ordered Sn2Ge0.5Si0.5O4 (No. 156) by DFT (PBE) (remark: doubtful: it includes the strain energy of another functional's geometry) => formation energy -1.36 eV per atom
In2AuNi (No. 10) by DFT-LDA => formation energy -0.16 eV per atom
ordered W0.5Mo0.5S3 (No. 123) by DFT (PBEsol) => formation energy -0.03 eV per atom
PdHgO2 (No. 53) by WC (remark: doubtful: it includes the strain energy of another functional's geometry) => formation energy -0.38 eV per atom
In2Sc5N7 (No. 12) by r2SCAN+rVV10 (remark: doubtful: it includes the strain energy of another functional's geometry) => formation energy -1.62 eV per atom
wurtzite tin monocarbide by r2SCAN+rVV10 (remark: doubtful: it includes the strain energy of another functional's geometry) => formation energy 0.67 eV per atom
CuSrCdO3 (No. 44) by SevenNet-l3i5 (machine-learned potential) => formation energy -1.43 eV per atom
SnMgGe2N4 (No. 8) by PET-MAD-S 1.6 (machine-learned potential) => formation energy -0.18 eV per atom
elpasolite cesium sodium lanthanum chloride by r2SCAN meta-GGA (remark: doubtful: it includes the strain energy of another functional's geometry) => formation energy -2.47 eV per atom [experiment: formation enthalpy = -2391 kJ/mol, or -2.478 eV/atom (ideal cryolite (elpasolite), cubic, single crystal, 298 K, solution calorimetry with thermochemical cycle)]
Ga2In4P3As3 (No. 8) by PBE+D3(BJ) (remark: doubtful: it includes the strain energy of another functional's geometry) => formation energy -0.21 eV per atom
ordered ZnSn0.5Ge0.5O3 (No. 146) by r2SCAN meta-GGA (remark: doubtful: it includes the strain energy of another functional's geometry) => formation energy -1.71 eV per atom
Sc2SeTe2, sheet by PET-OMAD-S (machine-learned potential) => formation energy -1.34 eV per atom